Simulation summary

Task: estimate the r2SCAN meta-GGA result for orthorhombic Y2TeO6 [P2_12_12_1, No. 19].
Answer: density 5.61 g/cm³, energy above competing phases -120 meV/atom and cohesive energy 5.85 eV/atom

Q: What does r2SCAN meta-GGA give for tetragonal yttrium digermanate?
A: The volume is 13.2 Å³ per atom.
As measured, it has a volume of 13.01 Å³/atom (295 K, diffraction).

Q: What does DD-RSH-CAM with spin-orbit coupling give for monoclinic calcium yttrium oxoborate (Ca4YO(BO3)3) [Cm, No. 8]?
A: The calculated excess of the least direct gap over the band gap by DD-RSH-CAM is 0.00 eV.

Task: estimate the r2SCAN meta-GGA result for rhombohedral Ti2CF [R-3m, No. 166].
Answer: formation energy -1.59 eV per atom

Task: estimate the Boltzmann equation in r²SCAN result for monoclinic Ag2GaAlSe2S2 [C2, No. 5].
Answer: share of the lattice thermal conductivity that is tunnelling between modes at 300 K by the Boltzmann equation in r2SCAN 22.67 %, ratio of the best direction's lattice thermal conductivity to the worst's at 300 K by the Boltzmann equation in r2SCAN 1.52, lattice thermal conductivity in its worst direction at 300 K by the Boltzmann equation in r2SCAN 0.48 W/(m K), mean width of the phonons, as a share of their frequency, at 300 K by the Boltzmann equation in r2SCAN 5.38 % and mean lattice thermal conductivity in r2SCAN at 300 K 0.574 W/(m K)

Task: estimate the r2SCAN meta-GGA result for the (001) surface plane of monoclinic Hf8C4N3 [C2/m, No. 12].
Answer: surface energy 1.86 J/m²

Q: What does r2SCAN meta-GGA give for monoclinic KInCr2O8 [C2/m, No. 12]?
A: The density is 3.31 g/cm³, the energy above competing phases is -49 meV/atom and the cohesive energy is 4.68 eV/atom.

Q: What does HSEsol, of the electrons alone, at long wavelengths give for trigonal TlAs3O8 [P-3, No. 147]?
A: The refractive index is 1.788 and the birefringence is 0.017.

Task: estimate the r²SCAN+rVV10 result for tetragonal YCuSb2 [P4/nmm, No. 129].
Answer: formation energy -0.72 eV per atom

Task: estimate the full matrix elements in PBEsol, on HSE06's bands result for MgCd2S3 [Cmc21].
Answer: hole mobility from full matrix elements 17 cm²/(V s)

Q: What does r2SCAN meta-GGA give for the (110) surface of Zr4Cu3 [I4/mmm]?
A: The surface energy is 1.73 J/m².

Q: What does r2SCAN meta-GGA give for NaPd2Te3 [P-3m1]?
A: The bulk modulus is 28 GPa.

Q: What does r2SCAN meta-GGA give for monoclinic Ba5Pd2Au5 [C2/m, No. 12]?
A: The volume is 30.2 Å³ per atom.

Task: estimate the r2SCAN meta-GGA result for orthorhombic Sc2HfN3 [Immm, No. 71].
Answer: density 7.53 g/cm³, energy above competing phases -3 meV/atom, cohesive energy 6.96 eV/atom and states at Fermi level 0.18 per eV per atom

Q: What does r²SCAN+rVV10 give for orthorhombic CsNdHgTe3 [Cmcm, No. 63]?
A: The shear modulus is 13 GPa and the Young's modulus is 33 GPa.

Q: What does PBEsol-1/2 give for orthorhombic indium(II) sulfide?
A: The excess of the least direct gap over the band gap in PBEsol-1/2 is 0.65 eV.